BaRhTeO6 in #149 by DFT-PBEsol => bulk modulus 98 GPa
Ti4InSiC2 in #187 by r2SCAN+SOC => near-Fermi-level density of states (DOS, window half-width ≈ 0.4 eV) 0.376 states/eV per atom
Hf3TaNb2C6(0 1 0) surface in #12, d_slab = 4.8 Å by PET-MAD-S 1.6 (machine-learned potential) => surface energy per unit area 3.8 J/m²
Sc2AuGa3(11-20) surface in #156, d_slab = 6.5 Å by DFT-PBEsol => E_vac − EF 4.3 eV
Ca3Mg4(0001) surface in #176, d_slab = 8.2 Å by DFT-r2SCAN => E_vac − EF 3.3 eV
n = 2 Ruddlesden–Popper Sr3Ti2O7 by HISS => computed max. energy gap near EF 4.253 eV, computed E_LUMO − E_HOMO 4.253 eV; vs measured: optical gap 3.22 eV (taken as an indirect gap, at an unstated temperature, by photocurrent spectroscopy)
SrCu2As2 in P4/nmm, (100) surface, 8.5 Å film by DFT-r2SCAN => E_vac − EF 4.1 eV
ordered KI0.75Cl0.25 in #221 by DFT-r2SCAN => harmonic mean of the directional hole effective masses 1.157 mₑ, Hill shear modulus 7.15 GPa, Young's modulus (Voigt–Reuss–Hill average) 18.18 GPa, energy relative to the composition-weighted average of KCl and KI in their Fm-3m forms 36.74 meV atom⁻¹, Poisson's ratio (Hill) 0.271, polycrystalline longitudinal sound velocity 2.831 km s⁻¹
LaScZn4 in #216, zirconium-on-scandium substitution, 1 out of 4 by DFT-HSE06 => near-Fermi-level density of states (DOS, window half-width ≈ 0.4 eV) 0.541 states/eV per atom
BaAlP2O8 in #164 by SevenNet-l3i5 (machine-learned potential) => C44 33.79 GPa, Poisson's ratio (Hill) 0.279
ordered BeHg0.5Zn0.5S2 in #8 by DFT-HSE06 => average electron effective mass 0.24 mₑ
Ti5WGe2Si2 in #65 by PET-OMat-S (machine-learned potential) => formation energy from the elements -0.4 eV/atom
ordered W0.25Mo0.75Se1.5Te0.5 in #8 by DFT (LDA) => computed max. energy gap near EF 0.671 eV, computed E_LUMO − E_HOMO 0.671 eV
LiLuTe2(11-20) surface in #166, d_slab = 10.5 Å by DFT-HSE06 => computed lowest direct bandgap 1.748 eV
Mg2Cr2O7 in #12 by DFT-PBEsol (remark: doubtful) => harmonic mean of the directional hole effective masses 4.117 mₑ
Mg2Au2Ag(1 0 1) surface in #127, d_slab = 11.9 Å by DFT-r2SCAN => surface energy per unit area 1.0 J/m²
glaserite-type Cs1.5Na0.5MoO4, neutral cesium vacancy (6-fold site), 28-site supercell by mTASK => computed max. energy gap near EF 5.515 eV, computed E_LUMO − E_HOMO 0.000 eV
Y4Au3Zn(1 1 0) surface in #123, d_slab = 5.0 Å by DFT-r2SCAN => surface energy per unit area 1.1 J/m²
Pt2AuTe3 in #164 by DFT-HSE06 => near-Fermi-level density of states (DOS, window half-width ≈ 0.4 eV) 0.293 states/eV per atom
Fe2Pt2PdNi3 in #99, neutral nickel-on-platinum antisite, 32-atom simulation cell, with respect to the elemental phases by DFT-PBEsol => formation enthalpy 0.1 eV
TaSiC2(0 1 0) surface in #8, d_slab = 6.5 Å by r2SCAN+SOC => E_vac − EF 4.1 eV
ZrTaSn2S8 in #10 by r2SCAN+D3(BJ) => unit-cell parameter a 6.219 Å, cell parameter along the b axis 3.577 Å, lattice parameter c 11.78 Å
TiMn2Pt3(0 1 0) surface in #65, d_slab = 17.7 Å by DFT-r2SCAN (remark: not the ground state; doubtful) => E_vac − EF 4.5 eV
PtCu3 in Pm-3m, Y substituting for Pt, 1 in 8 by DFT-r2SCAN => near-Fermi-level density of states (DOS, window half-width ≈ 0.4 eV) 0.369 states/eV per atom
Y6Al2O in Fm-3m, (111) surface, 21.8 Å film by DFT-r2SCAN => surface energy per unit area 1.1 J/m²
ScAgZn2(1 1 0) surface in #216, d_slab = 4.5 Å by HSE03 => E_vac − EF 4.0 eV
Ca2Zn2Bi3 in #2, neutral bismuth vacancy (next to 3 Ca and 4 Zn), 28-atom simulation cell, with respect to the elemental phases by r2SCAN+rVV10 => formation enthalpy 1.8 eV
Co8Al3B in #89 by MACE-MPA-0 (machine-learned potential) => bulk modulus 164 GPa
TiV2Mo, slab model of the (110) surface, around 9 Å in thickness by HISS => computed band-gap energy 0.0 eV
A15 Mo3Sn, copper-on-molybdenum substitution, 1 out of 24 by DFT-PBEsol => energy of substitution 1.3 eV
CrVO4-type aluminium orthophosphate, neutral phosphorus vacancy, 48-atom simulation cell, with respect to the elemental phases by r2SCAN+D4 => formation enthalpy 15.4 eV
RbAlO2 in I-42d by DFT-PBEsol => formation energy from the elements -2.6 eV/atom